Calculated properties

With r²SCAN, we obtain for Y2Rh3PdPb2 [P-4m2] a net spin moment of 0.12 μB per atom. Calculations on Ni3Ga2Al [P6/mmm, #191] with r²SCAN yield a volumetric mass density of 6.86 g/cc, a cohesive energy per atom of 4.30 eV atom⁻¹ and a N(E_F) of 0.357 per eV per atom. With r²SCAN+D4, we obtain for SbI3Cl8 [P-1] an E_f of -0.58 eV atom⁻¹. Calculations on NaLi2Cl3 [Cmc2_1, #36] with r²SCAN yield a net spin moment of 0.00 μB per atom. With r²SCAN+rVV10, we obtain for K2Li2Be3F10 [Fdd2, #43] (remark: without LO-TO splitting) a highest-frequency Γ mode without LO–TO splitting of 1001 cm^-1. With HSE, we obtain for KLaO2 [R-3m, #166] an E_f of -2.69 eV atom⁻¹. Calculations on PbLa2S4 [Cc, #9] with r²SCAN yield an ε_inf of 8.59. Calculations on niobyl phosphate [P2/m, #10] with r²SCAN yield an ε_inf of 3.75, a wavenumber of the softest optical phonon of -68 cm^-1, a maximum zone-center phonon frequency with LO-TO splitting of 1290 cm^-1, a refractive index for light polarised along the slowest principal axis of 1.99 and a largest principal component of the Born dynamical charge on niobium of 10.55 e. With r²SCAN, of the electrons alone, at long wavelengths, we obtain for monoclinic yttrium orthoniobate a refractive index of 2.113 and a birefringence Δn of 0.112. Calculations on MgPd5In3Si [R3m, #160] (wavelength: 800, thickness: 10) with PBEsol, from the optical spectrum yield a ħω_p (Drude) of 6.37 eV. Calculations on Ca6Ge2Se3S5 [Pm, #6] with HSE yield a net spin moment of 0.00 μB per atom. Calculations on K3Au4Zn5 [P-3m1, #164] with r²SCAN+rVV10 yield a V/N of 25.2 Å3/atom. Calculations on α-NbO2 [I41/a] with HSE yield a theoretical minimum direct band gap of 1.65 eV. With r²SCAN, we obtain for Na2CdSiS4 [I-4, #82] a net spin moment of 0.00 μB per atom. Calculations on ThSnH [Cmcm, #63] with PBEsol with the coupling to phonons yield a Sommerfeld constant γ of 7.01 mJ/(mol K²). With a learned potential, quasi-harmonic to first order, on a structure that the potential relaxed and DFT didn't, we obtain for Mn2Co3B4 [Immm, #71] an α_c (300 K, MLIP) of 11.3 ppm/K. Calculations on KHg2 [Imma, #74] with r²SCAN yield a V/N of 31.7 Å3/atom. In experiments on it, the volume is 30.55 Å³/atom (diffraction). With r²SCAN, we obtain for MgCu2-type ScFe2 an E_f of -0.16 eV atom⁻¹. With r²SCAN, we obtain for TaO2F [Cc] a volumetric mass density of 6.52 g/cc and a cohesive energy per atom of 6.87 eV atom⁻¹. Calculations on Sr3Zn2In4P6 [R-3m] with r²SCAN yield an E_f of -0.80 eV atom⁻¹. Calculations on ThHf(CN2)N2 [Cmcm] with r²SCAN yield an ε_inf of 6.10, a frequency of the softest optical mode at the Brillouin-zone center of 44 cm^-1, a maximum zone-center phonon frequency with LO-TO splitting of 2072 cm^-1 and an average frequency ω_avg of the polar lattice vibrations of 89 cm^-1. With PBEsol, Reuss's bound at 300 K, we obtain for Re2H [P-3m1, #164] a Reuss-averaged bulk modulus at 300 K (PBEsol) of 361 GPa. With r²SCAN, we obtain for strontium difluoride [P-62m, #189] an E_f of -4.21 eV atom⁻¹. When SrF2 (CaF2 type, Fm-3m) is measured, the formation enthalpy is -290.9 kcal/mol, or -4.205 eV/atom (298 K). Calculations on ScCoGeH [P4/nmm, #129] with GGA-PBEsol yield a ρ_el-ph (T = 300 K, lowest-resistivity direction) of 25.12 uOhm cm, a resistivity anisotropy ρ_max/ρ_min of 1.41, a phonon-limited electrical resistivity at 77 K from the Ziman formula of 3.33 uOhm cm, a phonon-limited temperature coefficient of resistivity α (300 K) of 0.41 % per K, an electron momentum relaxation time at 300 K (Drude model) of 12.8 fs and a ħω_p (PBEsol) of 3.71 eV. With r²SCAN, we obtain for ScWC2 [R-3m, #166] a solar absorptance α_s (flat surface) of 50 %, a plasmonic quality factor −ε_1/ε_2 at 633 nm of 0.00, a reflectance (633 nm) of 42 %, a visible light transmittance of a film 10 nm thick of 31 %, a reflectivity difference ΔR between polarisations at λ = 633 nm of 11 points and a second-largest principal plasma energy ħω_p as a fraction of the largest of 1. With r²SCAN, we obtain for LiBaSb [P6_3/mmc, #194] a volumetric mass density of 4.58 g/cc, an energy relative to competing phases of -65 meV/atom and a cohesive energy per atom of 3.20 eV atom⁻¹. Calculations on MgZn(OH)4 [P2/m, #10] with r²SCAN+rVV10 yield a volumetric mass density of 3.34 g/cc, an energy relative to competing phases of 8 meV/atom and a cohesive energy per atom of 4.01 eV atom⁻¹. Calculations on layered lithium niobite with r²SCAN yield a volumetric mass density of 5.75 g/cc. Calculations on chalcopyrite lithium indium ditelluride with DD-RSH-CAM with spin-orbit coupling yield a theoretical difference between the lowest direct and fundamental band gaps (E_dir − E_g) in DD-RSH-CAM of 0.00 eV. With GGA-PBEsol, we obtain for rock-salt ThN [Fm-3m] a bulk resistivity at room temperature of 12.2 uOhm cm. Measurements on it find a resistivity of 20 μΩ cm (fcc). With r²SCAN, we obtain for Ac2OsTe [R-3m] a volumetric mass density of 9.55 g/cc, a cohesive energy per atom of 5.04 eV atom⁻¹ and a N(E_F) of 0.297 per eV per atom. Calculations on CoSCl8 [I2_12_12_1, #24] with r²SCAN yield a volumetric mass density of 2.42 g/cc, an energy relative to competing phases of 50 meV/atom and a cohesive energy per atom of 2.25 eV atom⁻¹.